Simulation summary

crystal  symmetry  case  method  remark  result  observed
ScTlGeBr6  P312  -  DFT-PBEsol  -  lowest zone-centre optic mode frequency (negative when imaginary) 18.95 cm^-1; average high-frequency dielectric constant 4.799; direction-averaged n(0) 2.191  -
NaCuS  P-6m2  -  r²SCAN0  -  calculated minimum vertical band gap 2.440 eV  -
ZrMoSe2Te2  P-6m2  -  DFT-HSE06  -  calculated energy band gap 0.0 eV  -
H4NI  P4/nmm  -  r²SCAN+rVV10  -  V/N 13 Å³ per atom  -
Cd8S6SeTe  R3m  +1% uniaxial strain along [0001]  DFT-PBEsol  -  lowest zone-centre optic mode frequency (negative when imaginary) 17.11 cm^-1  -
BAl4As4Sb  Imm2  -  DFT-PBEsol  -  enthalpy of formation -0.1 eV per atom  -
CaMg2S3  P-3m1  -  PBEsol+D3  -  V/N 19 Å³ per atom  -
HfPb2GeO8  Pmmm  -  r²SCAN+rVV10  -  harmonic mean of the directional hole effective masses 2.174 m_0  -
TlScF6  R-3  pressurized to 5 GPa  DFT-HSE06  -  lowest zone-centre optic mode frequency (negative when imaginary) 89.02 cm^-1  -
Ta3NbPd8  C2/m  -  DFT-PBEsol  -  lattice parameter a 9.344 Å; lattice constant b 8.364 Å; unit-cell parameter c 4.791 Å; mass density 13.48 g/cm3; average nearest-neighbor distance 2.760 Å; lattice parameter β (conventional cell) 101.9 degrees  -
Sc2YN3  Cmcm  -  DFT-HSE06  -  calculated energy band gap 1.0 eV  -
Ti2IrCo5  Amm2  -  DFT-r2SCAN  -  V/N 12 Å³ per atom  -
Ga2AlP2As  P-3m1  pressurized to 6 GPa  optPBE-vdW  -  V/N 17 Å³ per atom  -
MgCu4Al  F-43m  lattice parameters set to MgCu4In values  DFT-HSE06  -  N(E) within ~0.2 eV of EF 0.408 states/eV per atom  -
TiTaWAl  P4mm  -  DFT-PBEsol  without LO-TO splitting  highest optical phonon frequency at Γ 311 cm^-1  -
Mg3ZnSTe3  Pmm2  -  GW (G0W0 from r²SCAN)  -  calculated energy band gap 3.0 eV  -
Ir2CuAl  P4mm  -  PET-MAD-S 1.6 (machine-learned potential)  -  Voigt–Reuss–Hill shear modulus 96.49 GPa; modulus of elasticity (Hill average) 253.2 GPa; second-order elastic constant C11 307.6 GPa; second-order elastic constant C12 172.9 GPa; second-order elastic constant C13 201.5 GPa; second-order elastic constant C33 258.9 GPa  -
Zr2BTe  R-3m  -  DFT-HSE06  -  lowest zone-centre optic mode frequency (negative when imaginary) 131.1 cm^-1  -
HgZn4STe4  R3m  -  PBEsol+D3(BJ)  -  V/N 26 Å³ per atom  -
Hf4PtCu  P4/mmm  -  TPSS  doubtful: it includes the strain energy of another functional's geometry  enthalpy of formation -0.4 eV per atom  -
tantalum carbide  P-62m  -  r²SCAN+D3(BJ)  -  V/N 12 Å³ per atom  TaC (Fm-3m): volume 11.04 Å³/atom (diffraction)
CaZn7O8  P3m1  -  AM05  -  harmonic mean of the directional hole effective masses 0.621 m_0  -
Zr2CoRh  P4/mmm  -  LAK  doubtful: it includes the strain energy of another functional's geometry  enthalpy of formation -0.5 eV per atom  -
InGa5P3Sb3  P3m1  -  r²SCAN+SOC  -  enthalpy of formation -0.2 eV per atom  -
Ba3Y4O9  R-3  -  DFT (LDA)  -  me* 0.45 m_0  -
trisodium phosphate  I-42m  -  DFT-HSE06  without LO-TO splitting  highest optical phonon frequency at Γ 1020 cm^-1  -
stannite silver zinc tin sulfide  -  (110) biaxial strain, ε = +1%  PET-OMAD-S (machine-learned potential)  -  lowest zone-centre optic mode frequency (negative when imaginary) 48.97 cm^-1  -
PdAu2Zn  I-4m2  lattice parameters set to NiAu2Zn values  HSEsol  -  calculated energy band gap 0.0 eV  -
Ga5NP3As  Imm2  -  DFT-PBEsol  -  lowest zone-centre optic mode frequency (negative when imaginary) 65.11 cm^-1; mean phonon thermal conductivity κph at a temperature of 300 K 16.53 W/(m·K); isotopically pure lattice thermal conductivity κ_pure at 300 K, averaged over x, y and z 16.84 W/(m·K)  -
LiMgGaO3  Imm2  -  MACE-MPA-0+D3(BJ) (machine-learned potential)  -  V/N 9 Å³ per atom  -
Ge3Si2C  I-4m2  -  DFT-PBEsol  without LO-TO splitting  highest optical phonon frequency at Γ 537 cm^-1  -
NaGeAs  R3m  -  vdW-DF  -  Voigt–Reuss–Hill shear modulus 17.56 GPa; modulus of elasticity (Hill average) 43.85 GPa; second-order elastic constant C11 71.42 GPa; second-order elastic constant C12 14.61 GPa; second-order elastic constant C13 14.08 GPa  -